Task: estimate the r²SCAN result for CdAlIO$_{6}$ in P$\bar{3}$1c, #163 (temperature: 300 K).
Answer: phonon thermal conductivity 8.2 W/m·K, k$_{L}$ (no isotope scattering) 8.3 W/m·K, phonon thermal conductivity for a grain size of 100 nm 5.6 W/m·K, phonon thermal diffusivity D$_{ph}$ 3.3 mm²/s, isochoric heat capacity per unit volume 2.49 MJ/(m³ K) and heat-capacity-weighted phonon–phonon linewidth in per cent of frequency 1.0

Task: estimate the r2SCAN+rVV10 result for Sc2Te3 in P-31c (at 600 K).
Answer: phonon thermal conductivity 1.7 W/m·K, k$_{L}$ (no isotope scattering) 1.7 W/m·K, phonon thermal conductivity for a grain size of 100 nm 1.3 W/m·K, phonon thermal diffusivity D$_{ph}$ 1.2 mm²/s, isochoric heat capacity per unit volume 1.37 MJ/(m³ K) and heat-capacity-weighted phonon–phonon linewidth in per cent of frequency 3.6

Task: estimate the r²SCAN result for La3CuO2S3 in Pnma (at 300 K).
Answer: κ$_{ph}$ ∥ a 2.5 W/m·K, lattice contribution to the b-axis thermal conductivity 4.4 W/m·K and lattice thermal conductivity along the c axis 2.2 W/m·K

Task: estimate the r2SCAN+rVV10 result for CuMnInSe$_{3}$ in Cm, #8 (temperature: 300 K).
Answer: phonon thermal conductivity 4.7 W/m·K, k$_{L}$ (no isotope scattering) 4.7 W/m·K, phonon thermal conductivity for a grain size of 100 nm 2.4 W/m·K, phonon thermal diffusivity D$_{ph}$ 2.9 mm²/s, isochoric heat capacity per unit volume 1.62 MJ/(m³ K) and heat-capacity-weighted phonon–phonon linewidth in per cent of frequency 2.7

Task: estimate the r²SCAN result for CoInCr4Se8 in F-43m (at 600 K) (remark: metallic, and in good metals electrons carry most of the heat; the lattice part leaves out scattering by electrons, so may be too high).
Answer: phonon thermal conductivity 1.1 W/m·K, k$_{L}$ (no isotope scattering) 1.1 W/m·K, phonon thermal conductivity for a grain size of 100 nm 0.95 W/m·K, phonon thermal diffusivity D$_{ph}$ 0.59 mm²/s, isochoric heat capacity per unit volume 1.89 MJ/(m³ K) and heat-capacity-weighted phonon–phonon linewidth in per cent of frequency 3.9

Task: estimate the r²SCAN result for SrSb$_{2}$O$_{6}$ in P6$_{3}$/mcm, #193 (temperature: 600 K).
Answer: κ$_{ph}$ ∥ a 6.7 W/m·K, lattice contribution to the b-axis thermal conductivity 6.7 W/m·K and lattice thermal conductivity along the c axis 2.8 W/m·K

Task: estimate the r²SCAN result for CaMg$_{2}$S$_{3}$ in P$\bar{3}$m1, #164 (temperature: 300 K).
Answer: phonon thermal conductivity 8.5 W/m·K, k$_{L}$ (no isotope scattering) 8.8 W/m·K, phonon thermal conductivity for a grain size of 100 nm 6.6 W/m·K, phonon thermal diffusivity D$_{ph}$ 4.3 mm²/s, isochoric heat capacity per unit volume 1.95 MJ/(m³ K) and heat-capacity-weighted phonon–phonon linewidth in per cent of frequency 1.4

Q: What does r²SCAN give for KYSiS4 in P21 (at 300 K)?
A: The phonon thermal conductivity is 1.1 W/m·K, the k$_{L}$ (no isotope scattering) is 1.2 W/m·K, the phonon thermal conductivity for a grain size of 100 nm is 0.94 W/m·K, the phonon thermal diffusivity D$_{ph}$ is 0.78 mm²/s, the isochoric heat capacity per unit volume is 1.47 MJ/(m³ K) and the heat-capacity-weighted phonon–phonon linewidth in per cent of frequency is 2.8.

Q: What does r²SCAN give for CuGa$_{2}$AsSe$_{2}$ in I$\bar{4}$m2, #119 (temperature: 600 K)?
A: The κ$_{ph}$ ∥ a is 4.7 W/m·K, the lattice contribution to the b-axis thermal conductivity is 4.7 W/m·K and the lattice thermal conductivity along the c axis is 3.2 W/m·K.

Q: What does r2SCAN+rVV10 give for S3SrTe in #33 (at 300 K)?
A: The κ$_{ph}$ ∥ a is 0.70 W/m·K, the lattice contribution to the b-axis thermal conductivity is 0.56 W/m·K and the lattice thermal conductivity along the c axis is 0.60 W/m·K.

Task: estimate the r²SCAN result for Ca$_{2}$GaSbO$_{6}$ in P2$_{1}$/c, #14 (temperature: 600 K).
Answer: κ$_{ph}$ ∥ a 3.5 W/m·K, lattice contribution to the b-axis thermal conductivity 3.4 W/m·K and lattice thermal conductivity along the c axis 3.7 W/m·K

Q: What does r²SCAN give for NiInCr$_{4}$Se$_{8}$ in F$\bar{4}$3m, #216 (temperature: 600 K)?
A: The phonon thermal conductivity is 3.9 W/m·K, the k$_{L}$ (no isotope scattering) is 4.0 W/m·K, the phonon thermal conductivity for a grain size of 100 nm is 2.5 W/m·K, the phonon thermal diffusivity D$_{ph}$ is 2.1 mm²/s, the isochoric heat capacity per unit volume is 1.92 MJ/(m³ K) and the heat-capacity-weighted phonon–phonon linewidth in per cent of frequency is 2.0.

Q: What does r²SCAN give for LaSb$_{3}$O$_{9}$ in Cmcm, #63 (temperature: 600 K)?
A: The κ$_{ph}$ ∥ a is 4.4 W/m·K, the lattice contribution to the b-axis thermal conductivity is 3.6 W/m·K and the lattice thermal conductivity along the c axis is 2.8 W/m·K.

Q: What does r²SCAN give for PbZr3O8 in I-42m (at 300 K)?
A: The phonon thermal conductivity is 2.1 W/m·K, the k$_{L}$ (no isotope scattering) is 2.1 W/m·K, the phonon thermal conductivity for a grain size of 100 nm is 2.0 W/m·K, the phonon thermal diffusivity D$_{ph}$ is 0.76 mm²/s, the isochoric heat capacity per unit volume is 2.73 MJ/(m³ K) and the heat-capacity-weighted phonon–phonon linewidth in per cent of frequency is 7.7.

Q: What does r2SCAN+rVV10 give for PuBr3-type DyCl$_{3}$ (temperature: 300 K)?
A: The κ$_{ph}$ ∥ a is 5.3 W/m·K, the lattice contribution to the b-axis thermal conductivity is 0.93 W/m·K and the lattice thermal conductivity along the c axis is 3.3 W/m·K.

Q: What does r²SCAN give for Ba3CaRu2O9 in P-3m1 (at 600 K)?
A: The κ$_{ph}$ ∥ a is 2.3 W/m·K, the lattice contribution to the b-axis thermal conductivity is 2.3 W/m·K and the lattice thermal conductivity along the c axis is 2.0 W/m·K.

Task: estimate the r²SCAN result for Na$_{4}$GeO$_{4}$ in P$\bar{1}$, #2 (temperature: 300 K).
Answer: phonon thermal conductivity 3.4 W/m·K, k$_{L}$ (no isotope scattering) 3.4 W/m·K, phonon thermal conductivity for a grain size of 100 nm 2.7 W/m·K, phonon thermal diffusivity D$_{ph}$ 1.3 mm²/s, isochoric heat capacity per unit volume 2.52 MJ/(m³ K) and heat-capacity-weighted phonon–phonon linewidth in per cent of frequency 3.0

Q: What does r²SCAN give for SnGe$_{2}$Si in I$\bar{4}$2d, #122 (temperature: 300 K)?
A: The phonon thermal conductivity is 29 W/m·K, the k$_{L}$ (no isotope scattering) is 33 W/m·K, the phonon thermal conductivity for a grain size of 100 nm is 8.7 W/m·K, the phonon thermal diffusivity D$_{ph}$ is 19 mm²/s, the isochoric heat capacity per unit volume is 1.52 MJ/(m³ K) and the heat-capacity-weighted phonon–phonon linewidth in per cent of frequency is 0.26.

Task: estimate the r²SCAN result for kesterite Cu$_{2}$ZnSnS$_{4}$ (temperature: 300 K).
Answer: κ$_{ph}$ ∥ a 9.3 W/m·K, lattice contribution to the b-axis thermal conductivity 9.3 W/m·K and lattice thermal conductivity along the c axis 9.6 W/m·K
Experimentally, Cu2ZnSnS4 (I-4) has a thermal conductivity of 4.72 W/(m K) (300 K) and a thermal conductivity of 5.1 W/(m K) (single crystal, 295 K, 3-omega method).

Task: estimate the r2SCAN+U result for rutile NiF$_{2}$ in P4$_{2}$/mnm, #136 (temperature: 300 K).
Answer: phonon thermal conductivity 18 W/m·K, k$_{L}$ (no isotope scattering) 19 W/m·K, phonon thermal conductivity for a grain size of 100 nm 13 W/m·K, phonon thermal diffusivity D$_{ph}$ 5.9 mm²/s, isochoric heat capacity per unit volume 3.11 MJ/(m³ K) and heat-capacity-weighted phonon–phonon linewidth in per cent of frequency 1.3

Task: estimate the r²SCAN result for alpha-Ba$_{2}$P$_{2}$O$_{7}$ (temperature: 600 K).
Answer: κ$_{ph}$ ∥ a 0.96 W/m·K, lattice contribution to the b-axis thermal conductivity 0.90 W/m·K and lattice thermal conductivity along the c axis 0.75 W/m·K

Task: estimate the r²SCAN result for Hf$_{7}$TiO$_{16}$ in P1, #1 (temperature: 600 K).
Answer: phonon thermal conductivity 2.7 W/m·K, k$_{L}$ (no isotope scattering) 2.7 W/m·K, phonon thermal conductivity for a grain size of 100 nm 2.4 W/m·K, phonon thermal diffusivity D$_{ph}$ 0.78 mm²/s, isochoric heat capacity per unit volume 3.48 MJ/(m³ K) and heat-capacity-weighted phonon–phonon linewidth in per cent of frequency 5.2

Q: What does r²SCAN give for Mg$_{2}$Si$_{2}$As$_{3}$P in C2, #5 (temperature: 300 K)?
A: The phonon thermal conductivity is 18 W/m·K, the k$_{L}$ (no isotope scattering) is 18 W/m·K, the phonon thermal conductivity for a grain size of 100 nm is 6.9 W/m·K, the phonon thermal diffusivity D$_{ph}$ is 11 mm²/s, the isochoric heat capacity per unit volume is 1.59 MJ/(m³ K) and the heat-capacity-weighted phonon–phonon linewidth in per cent of frequency is 0.63.

Task: estimate the r2SCAN+U result for CuCrSbO$_{6}$ in P4$_{2}$nm, #102 (temperature: 300 K).
Answer: κ$_{ph}$ ∥ a 14 W/m·K, lattice contribution to the b-axis thermal conductivity 14 W/m·K and lattice thermal conductivity along the c axis 15 W/m·K

Task: estimate the r²SCAN result for Sr$_{2}$RuNbO$_{6}$ in I4/m, #87 (temperature: 600 K).
Answer: κ$_{ph}$ ∥ a 2.3 W/m·K, lattice contribution to the b-axis thermal conductivity 2.3 W/m·K and lattice thermal conductivity along the c axis 2.6 W/m·K

Q: What does r2SCAN+U give for Ag$_{2}$Ni$_{3}$F$_{8}$ in C2/m, #12 (temperature: 300 K)?
A: The κ$_{ph}$ ∥ a is 1.6 W/m·K, the lattice contribution to the b-axis thermal conductivity is 1.9 W/m·K and the lattice thermal conductivity along the c axis is 2.3 W/m·K.

Task: estimate the r2SCAN+rVV10 result for KSmS$_{2}$ in R$\bar{3}$m, #166 (temperature: 300 K).
Answer: κ$_{ph}$ ∥ a 5.6 W/m·K, lattice contribution to the b-axis thermal conductivity 5.6 W/m·K and lattice thermal conductivity along the c axis 2.8 W/m·K

Q: What does r2SCAN+rVV10 give for BaGa$_{2}$Se$_{4}$ in I422, #97 (temperature: 600 K)?
A: The κ$_{ph}$ ∥ a is 0.76 W/m·K, the lattice contribution to the b-axis thermal conductivity is 0.76 W/m·K and the lattice thermal conductivity along the c axis is 2.5 W/m·K.

Q: What does r²SCAN give for RuO$_{2}$ in P4$_{2}$/mnm, #136 (temperature: 300 K)?
A: The κ$_{ph}$ ∥ a is 43 W/m·K, the lattice contribution to the b-axis thermal conductivity is 43 W/m·K and the lattice thermal conductivity along the c axis is 81 W/m·K.

Task: estimate the r²SCAN result for monoclinic Ga$_{2}$O$_{3}$ (temperature: 300 K).
Answer: κ$_{ph}$ ∥ a 14 W/m·K, lattice contribution to the b-axis thermal conductivity 22 W/m·K and lattice thermal conductivity along the c axis 16 W/m·K
Experiment gives it a thermal conductivity of 21 W/(m K) (β) and a thermal conductivity of 0.2 W/(cm K) (β).

Q: What does r²SCAN give for MgTiF$_{6}$ in R$\bar{3}$, #148 (temperature: 600 K)?
A: The κ$_{ph}$ ∥ a is 2.1 W/m·K, the lattice contribution to the b-axis thermal conductivity is 2.1 W/m·K and the lattice thermal conductivity along the c axis is 2.6 W/m·K.

Q: What does r2SCAN+rVV10 give for BiSb3Se6 in P21/m (at 300 K)?
A: The κ$_{ph}$ ∥ a is 0.49 W/m·K, the lattice contribution to the b-axis thermal conductivity is 0.98 W/m·K and the lattice thermal conductivity along the c axis is 0.23 W/m·K.